| crystal | symmetry | system | functional | result | experimental value |
|---|---|---|---|---|---|
| Hg$_2$Zn$_3$S$_4$Se | Cm | - | HSE06 | minimum interatomic distance 2.328 Å | - |
| Zr4Zn2O | P-1 | - | MS1 | N(E) within ~0.4 eV of E$_F$ 0.765 states/eV per atom | - |
| Mg$_{15}$CdGe$_8$O$_{32}$ | R$\bar{3}$m | - | HSE06 | length of lattice vector a 11.74 Å; c-axis lattice parameter 14.32 Å | - |
| IrGa$_2$O$_6$ | Pnnm | (001)-oriented surface, slab thickness = 12.5 Å | MACE-MPA-0 (machine-learned potential) | specific surface energy 1.12 J/m^2 | - |
| uranium nitride chloride | P4/nmm | - | PBEsol | length of lattice vector a 3.814 Å; c-axis lattice parameter 6.972 Å | a = 3.979, c = 6.811 Å (diffraction) |
| YNiAs | Cmcm | - | SevenNet-l3i5 (machine-learned potential) | formation energy -1.08 eV per atom | - |
| In$_2$GaAs$_2$Sb | P$\bar{3}$m1 | (10$\bar{1}$0)-oriented surface, slab thickness = 3.4 Å | HSE06 | N(E) within ~0.2 eV of E$_F$ 0.447 states/eV per atom | - |
| Sc$_2$NiIn$_2$Sn$_4$ | Cmmm | (100)-oriented surface, slab thickness = 6.3 Å | PBEsol | N(E) within ~0.2 eV of E$_F$ 0.777 states/eV per atom | - |
| LaCoGe$_2$ | Cmcm | (001)-oriented surface, slab thickness = 6.3 Å | r2SCAN | avg. NN distance r$_{NN}$ 2.553 Å; slab thickness between the outermost nuclei 4.297 Å; minimum interatomic distance 2.327 Å | - |
| Y$_3$Bi$_2$S | P$\bar{3}$m1 | - | PBEsol | elastic stiffness constant C$_{33}$ 106.1 GPa; elastic stiffness constant C$_{44}$ 60.01 GPa; Poisson's ratio from the Hill-averaged bulk and shear moduli 0.264; aggregate compressional wave velocity V$_P$ 4.048 km/s; transverse sound velocity v$_t$ of the polycrystalline aggregate 2.292 km/s; θ$_D$ from elastic constants 253.8 K | - |
| Ti6CuGa2 | P-62m | - | HSEsol | calculated bandgap energy 0.00 eV | - |
| Cs$_2$IrOCl$_5$ | Cmcm | (001)-oriented surface, slab thickness = 12.9 Å | HISS | calculated bandgap energy 3.42 eV | - |